Computed values

Crystal & Space group & Case & Theory & Result & experiment \\
\hline
CuGaGe2P4 & P-42m & temperature: 300 & Boltzmann equation in r²SCAN & lattice thermal conductivity (κ_xx + κ_yy + κ_zz)/3 at 300 K in r2SCAN 56.7 W m-1 K-1 & - \\
lithium platinate (Li2PtO3) & C2/m & temperature: 300 & Boltzmann equation in r²SCAN & lattice thermal conductivity (κ_xx + κ_yy + κ_zz)/3 at 300 K in r2SCAN 4.1 W m-1 K-1 & - \\
half-Heusler PdScSb & - & temperature: 300 & Boltzmann equation in r²SCAN & lattice thermal conductivity (κ_xx + κ_yy + κ_zz)/3 at 300 K in r2SCAN 13.2 W m-1 K-1 & - \\
sodium digermanate (Na2Ge2O5) & P21/c & temperature: 300 & Boltzmann equation in r²SCAN & lattice thermal conductivity (κ_xx + κ_yy + κ_zz)/3 at 300 K in r2SCAN 2.58 W m-1 K-1; smallest eigenvalue of the κ_L tensor at 300 K (r2SCAN-BTE) 1.57 W m-1 K-1; r2SCAN Boltzmann-transport lattice thermal conductivity anisotropy (highest/lowest direction) at 300 K 1.99; r2SCAN average phonon linewidth-to-frequency ratio at 300 K 3.1 %; off-diagonal share of the lattice thermal conductivity at 300 K from r2SCAN Boltzmann transport 18 % & - \\
Al4CuSb3Te2 & I-4m2 & temperature: 300 & Boltzmann equation in r²SCAN & lattice thermal conductivity (κ_xx + κ_yy + κ_zz)/3 at 300 K in r2SCAN 15.1 W m-1 K-1 & - \\
delafossite CuRhO2 & R-3m & temperature: 300 & Boltzmann equation in r²SCAN & lattice thermal conductivity (κ_xx + κ_yy + κ_zz)/3 at 300 K in r2SCAN 80.5 W m-1 K-1 & - \\
TiPtSi & F-43m & temperature: 300 & Boltzmann equation in r²SCAN & lattice thermal conductivity (κ_xx + κ_yy + κ_zz)/3 at 300 K in r2SCAN 28.9 W m-1 K-1 & - \\
Ir2CaP2 & P3221 & - & Boltzmann equation in r²SCAN & lattice thermal conductivity (κ_xx + κ_yy + κ_zz)/3 at 300 K in r2SCAN 4.91 W m-1 K-1 & - \\
SnCs2As2 & Ibam & temperature: 300 & Boltzmann equation in r²SCAN & lattice thermal conductivity (κ_xx + κ_yy + κ_zz)/3 at 300 K in r2SCAN 0.69 W m-1 K-1; smallest eigenvalue of the κ_L tensor at 300 K (r2SCAN-BTE) 0.33 W m-1 K-1; r2SCAN Boltzmann-transport lattice thermal conductivity anisotropy (highest/lowest direction) at 300 K 3.88; mean phonon Γ/ω at 300 K (r2SCAN BTE) 4.2 %; off-diagonal share of the lattice thermal conductivity at 300 K from r2SCAN Boltzmann transport 10 % & - \\
Tm2UO6 & Immm & temperature: 300 & Boltzmann equation in r²SCAN & lattice thermal conductivity (κ_xx + κ_yy + κ_zz)/3 at 300 K in r2SCAN 9.23 W m-1 K-1; smallest eigenvalue of the κ_L tensor at 300 K (r2SCAN-BTE) 8.75 W m-1 K-1; r2SCAN Boltzmann-transport lattice thermal conductivity anisotropy (highest/lowest direction) at 300 K 1.09; r2SCAN average phonon linewidth-to-frequency ratio at 300 K 2.8 %; off-diagonal share of the lattice thermal conductivity at 300 K from r2SCAN Boltzmann transport 8 % & - \\
TiMgO2 & R3m & temperature: 300 & Boltzmann equation in r²SCAN & lattice thermal conductivity (κ_xx + κ_yy + κ_zz)/3 at 300 K in r2SCAN 44.2 W m-1 K-1 & - \\
ordered ZnSn0.5Ge0.5N2 & Pmn21 & temperature: 300 & Boltzmann equation in r²SCAN & lattice thermal conductivity (κ_xx + κ_yy + κ_zz)/3 at 300 K in r2SCAN 45.1 W m-1 K-1; smallest eigenvalue of the κ_L tensor at 300 K (r2SCAN-BTE) 39.18 W m-1 K-1; r2SCAN Boltzmann-transport lattice thermal conductivity anisotropy (highest/lowest direction) at 300 K 1.24; mean phonon Γ/ω at 300 K (r2SCAN BTE) 0.6 %; off-diagonal share of the lattice thermal conductivity at 300 K from r2SCAN Boltzmann transport 0.0 % & - \\
U3TmRb3O12 & R-3m & temperature: 300 & Boltzmann equation in r²SCAN & lattice thermal conductivity (κ_xx + κ_yy + κ_zz)/3 at 300 K in r2SCAN 3.89 W m-1 K-1; smallest eigenvalue of the κ_L tensor at 300 K (r2SCAN-BTE) 3.70 W m-1 K-1; r2SCAN Boltzmann-transport lattice thermal conductivity anisotropy (highest/lowest direction) at 300 K 1.15; r2SCAN average phonon linewidth-to-frequency ratio at 300 K 2.3 %; off-diagonal share of the lattice thermal conductivity at 300 K from r2SCAN Boltzmann transport 14 % & - \\
layered RhLiO2 & R-3m & temperature: 300 & Boltzmann equation in r²SCAN & lattice thermal conductivity (κ_xx + κ_yy + κ_zz)/3 at 300 K in r2SCAN 6.3 W m-1 K-1; smallest eigenvalue of the κ_L tensor at 300 K (r2SCAN-BTE) 2.76 W m-1 K-1; r2SCAN Boltzmann-transport lattice thermal conductivity anisotropy (highest/lowest direction) at 300 K 2.92; mean phonon Γ/ω at 300 K (r2SCAN BTE) 6.3 %; off-diagonal share of the lattice thermal conductivity at 300 K from r2SCAN Boltzmann transport 5 % & - \\
aluminium tantalate (AlTaO4) & Pbcn & temperature: 300 & Boltzmann equation in r²SCAN & lattice thermal conductivity (κ_xx + κ_yy + κ_zz)/3 at 300 K in r2SCAN 11.1 W m-1 K-1; smallest eigenvalue of the κ_L tensor at 300 K (r2SCAN-BTE) 6.80 W m-1 K-1; r2SCAN Boltzmann-transport lattice thermal conductivity anisotropy (highest/lowest direction) at 300 K 2.04; mean phonon Γ/ω at 300 K (r2SCAN BTE) 1.2 %; off-diagonal share of the lattice thermal conductivity at 300 K from r2SCAN Boltzmann transport 6 % & AlTaO4 (C2/m): thermal conductivity 3.9 W/(m K) (polycrystal, 94.5% dense, 298 K, laser flash with DSC heat capacity) \\
lithium metatitanate (Li2TiO3) & Cmc21 & temperature: 300 & Boltzmann equation in r²SCAN & lattice thermal conductivity (κ_xx + κ_yy + κ_zz)/3 at 300 K in r2SCAN 12.2 W m-1 K-1 & Li2TiO3 (C2/c): thermal conductivity 3 W/(m K) (polycrystal, 300 K, laser flash diffusivity and heat capacity) \\
barium aluminum tantalate (Ba2AlTaO6) & Fm-3m & temperature: 300 & Boltzmann equation in r²SCAN & lattice thermal conductivity (κ_xx + κ_yy + κ_zz)/3 at 300 K in r2SCAN 8.9 W m-1 K-1; smallest eigenvalue of the κ_L tensor at 300 K (r2SCAN-BTE) 8.90 W m-1 K-1; r2SCAN Boltzmann-transport lattice thermal conductivity anisotropy (highest/lowest direction) at 300 K 1.00; mean phonon Γ/ω at 300 K (r2SCAN BTE) 1.7 %; off-diagonal share of the lattice thermal conductivity at 300 K from r2SCAN Boltzmann transport 4 % & - \\
lead tetrafluoroberyllate (PbBeF4) & I41/a & temperature: 300 & Boltzmann equation in r²SCAN & lattice thermal conductivity (κ_xx + κ_yy + κ_zz)/3 at 300 K in r2SCAN 1.34 W m-1 K-1; smallest eigenvalue of the κ_L tensor at 300 K (r2SCAN-BTE) 1.08 W m-1 K-1; r2SCAN Boltzmann-transport lattice thermal conductivity anisotropy (highest/lowest direction) at 300 K 1.35; mean phonon Γ/ω at 300 K (r2SCAN BTE) 6.5 %; off-diagonal share of the lattice thermal conductivity at 300 K from r2SCAN Boltzmann transport 30 % & - \\
cesium beryllium borate fluoride (CsBe2(BO3)F2) & R32 & temperature: 300 & Boltzmann equation in r²SCAN & lattice thermal conductivity (κ_xx + κ_yy + κ_zz)/3 at 300 K in r2SCAN 3.29 W m-1 K-1; smallest eigenvalue of the κ_L tensor at 300 K (r2SCAN-BTE) 1.38 W m-1 K-1; r2SCAN Boltzmann-transport lattice thermal conductivity anisotropy (highest/lowest direction) at 300 K 3.06; mean phonon Γ/ω at 300 K (r2SCAN BTE) 3.8 %; off-diagonal share of the lattice thermal conductivity at 300 K from r2SCAN Boltzmann transport 7 % & - \\
InBi2NaO6 & R3 & temperature: 300 & Boltzmann equation in r²SCAN & lattice thermal conductivity (κ_xx + κ_yy + κ_zz)/3 at 300 K in r2SCAN 1.66 W m-1 K-1; smallest eigenvalue of the κ_L tensor at 300 K (r2SCAN-BTE) 1.45 W m-1 K-1; r2SCAN Boltzmann-transport lattice thermal conductivity anisotropy (highest/lowest direction) at 300 K 1.22; r2SCAN average phonon linewidth-to-frequency ratio at 300 K 6.0 %; off-diagonal share of the lattice thermal conductivity at 300 K from r2SCAN Boltzmann transport 31 % & - \\
half-Heusler SnNiTh & - & - & Boltzmann equation in r²SCAN & lattice thermal conductivity (κ_xx + κ_yy + κ_zz)/3 at 300 K in r2SCAN 6.5 W m-1 K-1 & - \\
dolomite-type CaSnB2O6 & - & temperature: 300 & Boltzmann equation in r²SCAN & lattice thermal conductivity (κ_xx + κ_yy + κ_zz)/3 at 300 K in r2SCAN 11.19 W m-1 K-1; smallest eigenvalue of the κ_L tensor at 300 K (r2SCAN-BTE) 7.44 W m-1 K-1; r2SCAN Boltzmann-transport lattice thermal conductivity anisotropy (highest/lowest direction) at 300 K 1.76; mean phonon Γ/ω at 300 K (r2SCAN BTE) 1.3 %; off-diagonal share of the lattice thermal conductivity at 300 K from r2SCAN Boltzmann transport 2 % & - \\
PtAsP & P213 & temperature: 300 & Boltzmann equation in r²SCAN & lattice thermal conductivity (κ_xx + κ_yy + κ_zz)/3 at 300 K in r2SCAN 45.2 W m-1 K-1; smallest eigenvalue of the κ_L tensor at 300 K (r2SCAN-BTE) 45.22 W m-1 K-1; r2SCAN Boltzmann-transport lattice thermal conductivity anisotropy (highest/lowest direction) at 300 K 1.00; mean phonon Γ/ω at 300 K (r2SCAN BTE) 0.2 %; off-diagonal share of the lattice thermal conductivity at 300 K from r2SCAN Boltzmann transport 0.0 % & - \\
sulvanite-type copper tantalum sulfide & P-43m & temperature: 300 & Boltzmann equation in r²SCAN & lattice thermal conductivity (κ_xx + κ_yy + κ_zz)/3 at 300 K in r2SCAN 5.1 W m-1 K-1; smallest eigenvalue of the κ_L tensor at 300 K (r2SCAN-BTE) 5.05 W m-1 K-1; r2SCAN Boltzmann-transport lattice thermal conductivity anisotropy (highest/lowest direction) at 300 K 1.00; mean phonon Γ/ω at 300 K (r2SCAN BTE) 2.4 %; off-diagonal share of the lattice thermal conductivity at 300 K from r2SCAN Boltzmann transport 2 % & - \\